First-principles data

In3GaPSbAs2 in Pm was studied in r2SCAN, where its volume equals 27.8 Å³ per atom.

praseodymium sesquioxide in P$\bar{3}$m1, no. 164 was studied in r2SCAN, where its volume equals 15.2 Å³ per atom. Experimentally, Pr2O3 (P321) has a volume of 15.40 Å³/atom (diffraction).

Within PBE, NaLaO2 in I41/amd is found to have a volume of 16.7 Å³ per atom.

Within PET-OMat-S+D3(BJ) (machine-learned potential), RbAgIn2Br8 in P-1 is found to have a volume of 30.9 Å³ per atom.

Within PET-OMAD-S+D3(BJ) (machine-learned potential), Al4GaInN6 in Cm, No. 8 is found to have a volume of 11.2 Å³ per atom.

Within PET-OMAD-S (machine-learned potential), ZrTiN2 in R-3m is found to have a volume of 10.5 Å³ per atom.

Within PBEsol, rock-salt ZnTe in Fm-3m is found to have a volume of 22.7 Å³ per atom. When ZnTe (F-43m) is measured, the volume is 28.22 Å³/atom (diffraction).

Within PBE, PbRuO$_4$ in P$\bar{4}$2$_1$m, no. 113 is found to have a volume of 13.5 Å³ per atom.

Within PBE, SnPbSe2 in P4/mmm is found to have a volume of 29.0 Å³ per atom.

Within rev-vdW-DF2, WSeTe in Pnnm, no. 58 is found to have a volume of 23.1 Å³ per atom.

Within SevenNet-0 (machine-learned potential), NaLiZn$_3$Te$_4$ in P$\bar{4}$3m, no. 215 is found to have a volume of 28.5 Å³ per atom.

sodium hexachloroniobate(V) in P2$_1$/c, no. 14 was studied in PBE+D3(BJ), where its volume equals 25.6 Å³ per atom. As measured, NaNbCl6 (P21/c) has a volume of 26.04 Å³/atom (diffraction).

Within WC, In$_4$Sb$_3$As in P$\bar{4}$3m, no. 215 is found to have a volume of 33.5 Å³ per atom.

Within MACE-MPA-0 (machine-learned potential), quartz-type germanium oxide is found to have a volume of 14.4 Å³ per atom. Experiment gives GeO2 (P3221) a volume of 13.53 Å³/atom (diffraction).

Within PBE, PTaO4 in Cmmm is found to have a volume of 9.8 Å³ per atom.

Within PBE, wurtzite InP in P63mc is found to have a volume of 26.4 Å³ per atom. Experiment gives InP (F-43m) a volume of 25.27 Å³/atom (diffraction).